crystal & space group & method & result & experiment \\
\hline
Al3AgNa2Se6 & C2/c & HSE06 & calculated direct gap E_g^dir 2.92 eV & - \\
GaLiGeO4 & P4_122 & HSE06 & calculated direct gap E_g^dir 4.80 eV; calculated band-gap energy (incl. SOC) 4.80 eV; crystallographic density D_x 5.32 g/cm³; energy above the convex hull of competing phases 44 meV per atom & - \\
quadruple perovskite Ti4Hg3PbO12 & Im-3 & r²SCAN+rVV10 & calculated direct gap E_g^dir 2.03 eV & band gap 2.12 eV (cubic A-site-ordered quadruple perovskite, powder, UV-Vis-NIR absorption) \\
BaHgGeSe4 & Ama2 & HSE06 & calculated direct gap E_g^dir 2.12 eV & band gap 2.49 eV (powder) \\